DFT results

When ordered Sr0.5Ca0.5ZrO3 in P4/mmm is calculated with SevenNet-0 (machine-learned potential), the volume is 14.6 Å³ per atom.
We ran PBE on WN in P63mc and found that its volume is 11.9 Å³ per atom. In experiments on WN (P-6m2), the volume is 10.23 Å³/atom (diffraction).
We ran PBE on ordered Ge0.75Si0.25 in R3m and found that its volume is 23.0 Å³ per atom.
We ran WC on ordered Hg0.75Zn0.25Se0.5Te0.25S0.25 in Pm and found that its volume is 27.7 Å³ per atom.
We ran PBEsol on galena (PbS) in Fm-3m (+1.5% uniaxial strain along [001]) and found that its volume is 26.0 Å³ per atom. In experiments on unstrained PbS (Fm-3m), the volume is 25.86 Å³/atom (120 K, diffraction).
When BaPbZrSnO6 in Pmm2 is calculated with PBEsol, the volume is 14.2 Å³ per atom.
We ran PBEsol on HfVO4 in Pmn21 and found that its volume is 12.3 Å³ per atom.
We ran PET-OMat-S (machine-learned potential) on Ta6PtAl in Pm-3 and found that its volume is 17.5 Å³ per atom.
When CrNbSe4 in P-6m2 is calculated with rev-vdW-DF2 (remark: doubtful), the volume is 19.9 Å³ per atom.
We ran r2SCAN+rVV10 on Heusler MnNi2Sn in Fm-3m and found that its volume is 13.5 Å³ per atom. Experiment gives it a volume of 13.91 Å³/atom (diffraction).
When rhombohedral Al4C3 in R-3m (+1.2% biaxial strain in the (11-20) plane) is calculated with PBE, the volume is 11.9 Å³ per atom. When unstrained Al4C3 (R-3m) is measured, the volume is 11.42 Å³/atom (diffraction).
We ran LDA on Cd3S2Se in Cm ((100) plane strained biaxially by -2.25%) and found that its volume is 25.0 Å³ per atom.
We ran PBE on Fe2CoCu in P2/m ((001) plane strained biaxially by +3.6%) and found that its volume is 12.2 Å³ per atom.
We ran PBEsol on Hg2Cd4Se3Te3 in P3m1 and found that its volume is 31.4 Å³ per atom.
When ordered Mg0.375Zn0.625O in Pm is calculated with PBE, the volume is 12.9 Å³ per atom.
When PtPdAu6 in P4/mmm (+1.2% biaxial strain in the (001) plane) is calculated with PBE, the volume is 17.3 Å³ per atom.
We ran MACE-MPA-0 (machine-learned potential) on VMoN2 in P-6m2 and found that its volume is 9.3 Å³ per atom.
When KHgSb in P63/mmc is calculated with PET-OMAD-S (machine-learned potential), the volume is 33.7 Å³ per atom.
We ran MACE-MPA-0 (machine-learned potential) on ordered Zr0.5Ti0.5Si in P2_1/m ((001) plane strained biaxially by +1.6%) and found that its volume is 16.6 Å³ per atom.
We ran LDA on Zr3S4 in Cmmm ((100) plane strained biaxially by +3%) and found that its volume is 19.0 Å³ per atom.
We ran PBE on 4H-ZnS ((0001) plane strained biaxially by -1.5%) and found that its volume is 19.8 Å³ per atom. As measured, unstrained ZnS (4-layer polytype, P63mc) has a volume of 19.81 Å³/atom (diffraction).
When Nd2Au2GaBi in P-6m2 is calculated with PBEsol, the volume is 24.0 Å³ per atom.
When La2Pd2ZnSn in Pc (-2.4% biaxial strain in the (100) plane) is calculated with PET-OMAD-S (machine-learned potential), the volume is 22.6 Å³ per atom.
When Sr2InVO6 in Fm-3m is calculated with MACE-MPA-0 (machine-learned potential), the volume is 13.1 Å³ per atom.
When ZnCd5Te6 in P31m (+2% biaxial strain in the (0001) plane) is calculated with PBEsol, the volume is 34.0 Å³ per atom.
When B2NP in R3m ((0001) plane strained biaxially by -1.5%) is calculated with GFN1-xTB (tight binding), the volume is 8.7 Å³ per atom.
We ran GFN1-xTB (tight binding) on ordered Ga0.5Al0.5As in P3m1 (at a pressure of 2 GPa) and found that its volume is 22.1 Å³ per atom.
We ran rigid-ion Morse (force field) on ordered Sn0.25Ge0.25Si0.5O2 in P3 (at a pressure of 8 GPa) and found that its volume is 16.6 Å³ per atom.
We ran MACE-MPA-0 (machine-learned potential) on CuCo7 in P4/mmm (-1.5% biaxial strain in the (001) plane) and found that its volume is 10.9 Å³ per atom.
We ran PBEsol on ordered Hf0.6Zr0.4N in R-3m (+1% uniaxial strain parallel to [1-100]) and found that its volume is 11.6 Å³ per atom.
We ran PET-OMat-S+D3(BJ) (machine-learned potential) on HfPtSe4 in P2/m and found that its volume is 22.7 Å³ per atom.
We ran MACE-MPA-0 (machine-learned potential) on WZr4C5 in R-3m and found that its volume is 12.6 Å³ per atom.